{"formula": "CsKNaRbS2", "sg": "Pmm2", "xc": "HSE06", "theoretical bandgap [eV]": 3.23}
{"formula": "CdHg3Te4", "sg": "Amm2", "xc": "SCAN+rVV10", "theoretical bandgap [eV]": 0.00}
{"formula": "Be3CdS3Se", "sg": "R3m", "case": "on the lattice of Be3ZnS3Se", "xc": "SOGGA11-X", "theoretical bandgap [eV]": 3.62}
{"formula": "CoF6Sn", "sg": "R-3", "xc": "GW (G₀W₀@r2SCAN)", "theoretical bandgap [eV]": 4.74}
{"formula": "Bi2O7Sr2", "sg": "Imma", "xc": "HISS", "theoretical bandgap [eV]": 2.68}
{"formula": "H6Li2MgZn", "sg": "R3", "case": "at 3 GPa", "xc": "HSE06", "theoretical bandgap [eV]": 3.76}
{"formula": "beta-BaF6Zr", "case": "+3% biaxial strain in the (001) plane", "xc": "HSE06", "theoretical bandgap [eV]": 8.61}
{"formula": "Sr6S5Se", "sg": "C2/m", "xc": "RS-DDH", "theoretical bandgap [eV]": 3.95}
{"formula": "CdSe2Te3Zn4", "sg": "R3m", "xc": "DD-RSH-CAM", "theoretical bandgap [eV]": 1.90}
{"formula": "Cd3Hg2Se2Te3", "sg": "R3m", "xc": "HISS", "theoretical bandgap [eV]": 0.47}
{"formula": "As2Sn2Te5", "sg": "P-3m1", "xc": "revPBE0", "remark": "doubtful", "theoretical bandgap [eV]": 0.76}
{"formula": "Cd2Se3Zn", "sg": "Cmc2_1", "case": "on the lattice of Cd2ZnS3", "xc": "DD-RSH-CAM", "theoretical bandgap [eV]": 2.77, "experiment": "unstrained Cd2Se3Zn (alloy, P63mc): band gap 1.99 eV (295 K, photoluminescence)"}